Computed values

Q: What does DFT-r2SCAN give for MnYC [#134]?
A: The volume is 16.6 Å³ per atom.

Q: What does DFT-r2SCAN give for TiZr2O6 [#13]?
A: The volume is 11.0 Å³ per atom.

Task: estimate the DFT-r2SCAN result for 3R-ScAgO2.
Answer: volume 13.8 Å³ per atom

Q: What does r2SCAN+rVV10 give for Ni3CoScAs4 [#11]?
A: The volume is 14.6 Å³ per atom.

Task: estimate the r2SCAN+U result for Al6Ni2O11 [#1].
Answer: volume 9.3 Å³ per atom

Task: estimate the r2SCAN+rVV10 result for In2GeS [I-42d].
Answer: volume 27.4 Å³ per atom

Task: estimate the DFT-r2SCAN result for CuGaSi2 [I4/mmm].
Answer: volume 15.6 Å³ per atom

Task: estimate the DFT-r2SCAN result for NiNb3 [#223].
Answer: volume 16.3 Å³ per atom

Q: What does r2SCAN+U give for Hf2FeCuO6 [#7]?
A: The volume is 12.2 Å³ per atom.

Task: estimate the DFT-r2SCAN result for PdDy2GeO6 [#11].
Answer: volume 13.1 Å³ per atom

Measurements on Cr2P (Imm2) find a volume of 12.10 Å³/atom (diffraction).
Q: What does DFT-PBEsol give for Cr2P [#62]?
A: The volume is 11.4 Å³ per atom.

Task: estimate the r2SCAN+rVV10 result for VScCoS4 [#91].
Answer: volume 18.6 Å³ per atom

Task: estimate the r2SCAN+U+rVV10 result for GaCoBiO6 [#1].
Answer: volume 13.1 Å³ per atom

Task: estimate the DFT-r2SCAN result for FeVO3 [C2/m].
Answer: volume 10.2 Å³ per atom

Q: What does DFT-r2SCAN give for GaGe14As [#216]?
A: The volume is 23.0 Å³ per atom.

Q: What does vdW-DF-cx give for GeTcS3 [#14]?
A: The volume is 18.5 Å³ per atom.